Simulation summary

| Crystal | Space group | Case | observed | Method | Remark | Cell volume per atom [Å³/atom] |
|---|---|---|---|---|---|---|
| Ca4N2HBr | R-3m | - | - | DFT (r2SCAN) | - | 18 |
| orthorhombic ordered Cs1.5Na0.5PdH2 | Amm2, no. 38 | - | - | DFT (r2SCAN) | - | 25 |
| monoclinic AgSn2Se3 | C2/m, no. 12 | Immm-type ordering | - | DFT (r2SCAN) | - | 24 |
| rhombohedral COTe | R3m, no. 160 | pressure: 2 GPa | - | r2SCAN+D3(BJ) | - | 23 |
| tetragonal copper zinc tin sulfide | P-42c, no. 112 | - | Cu2ZnSnS4 (I-4): volume 20.02 Å³/atom (293 K, diffraction) | DFT-PBEsol | - | 19 |
| cubic TiTaMn4 | F-43m, no. 216 | - | - | SOGGA | - | 12 |
| orthorhombic Sr2TaNO3 | Immm, no. 71 | - | - | DFT (r2SCAN) | - | 15 |
| D1a MoNi4 | - | [110] axis strained uniaxially by +0.75% | unstrained MoNi4 (I4/m): volume 11.66 Å³/atom (diffraction) | DFT-PBEsol | - | 11 |
| rhombohedral CdZn6Se7 | R3m, no. 160 | (0001) plane strained biaxially by +0.75% | - | DFT (r2SCAN) | - | 24 |
| wurtzite magnesium telluride | - | - | volume 32.42 Å³/atom (diffraction) | DFT (LDA) | - | 32 |
| tetragonal ordered Mg0.5Zn0.5Rh2Ga | P4/mmm, no. 123 | P4/mmm ordered phase, 33% dissimilar pairs | - | DFT-PBEsol | - | 14 |
| trigonal Ti3Fe3CN5 | P3m1, no. 156 | - | - | PET-OMat-S (machine-learned potential) | - | 9 |
| tetragonal TaCu2Al5 | I4/mmm, no. 139 | - | - | r2SCAN+rVV10 | - | 14 |
| In3GaBi4 | R-3m | - | - | DFT (r2SCAN) | - | 30 |
| orthorhombic SrCu2O3 | Cmmm, no. 65 | [001] axis strained uniaxially by -3% | - | DFT (r2SCAN) | - | 13 |
| Bi2Sb2STe5 | R3m | +1% uniaxial strain along [11-20] | - | rev-vdW-DF2 | - | 32 |
| Yb2Sc2O | P4/mmm | at 8 GPa | - | OFR2 | - | 19 |
| trigonal ordered SnS1.25Se0.5Te0.25 | P3m1, no. 156 | [11-20] axis strained uniaxially by -1.5% | - | r2SCAN+D3(BJ) | - | 25 |
| TaMoW2 | Fm-3m | - | - | PET-MAD-S 1.6 (machine-learned potential) | - | 16 |
| orthorhombic ordered Ga0.5In0.5P0.625As0.375 | Pmm2, no. 25 | - | - | PET-OMat-S (machine-learned potential) | - | 25 |
| trigonal MoCr3Al2C2 | P3m1, no. 156 | - | - | DFT (r2SCAN) | - | 12 |
| SnGe2SiSe8 | P-4 | +0.5% biaxial strain in the (100) plane | - | DFT-PBEsol | - | 28 |
| trigonal MgLaNi2P2 | P-3m1, no. 164 | - | - | PBEsol+U | - | 16 |
| orthorhombic GeSi5 | C222, no. 21 | (001) plane strained biaxially by +3% | - | GFN1-xTB (tight binding) | - | 23 |
| rhombohedral RbICl6 | R-3m, no. 166 | - | - | DFT (r2SCAN) | doubtful: two programs disagree under PBEsol | 31 |
| monoclinic CrTa4VB6 | P2/m, no. 10 | - | - | MACE-MPA-0 (machine-learned potential) | - | 11 |
| NiAs-type titanium monotelluride | P63/mmc, no. 194 | - | volume 20.34 Å³/atom (diffraction) | DFT-PBEsol | - | 20 |
| trigonal BeZn2SeTe2 | P3m1, no. 156 | - | - | hybrid DFT (HSE06) | - | 25 |
| hexagonal titanium digermanide | P6222, no. 180 | - | TiGe2 (Fddd): volume 15.97 Å³/atom (diffraction) | CHGNet 0.3.0 (machine-learned potential) | - | 16 |
| CuAgO3 | C2 | - | - | DFT-PBEsol | - | 11 |
| cubic calcium hydride | Fm-3m, no. 225 | starting from the CaF2 prototype | CaH2 (Pnma): volume 12.23 Å³/atom (293 K, diffraction) | DFT (r2SCAN) | - | 13 |
| monoclinic CdHfNbC | P2/m, no. 10 | - | - | OFR2 | - | 16 |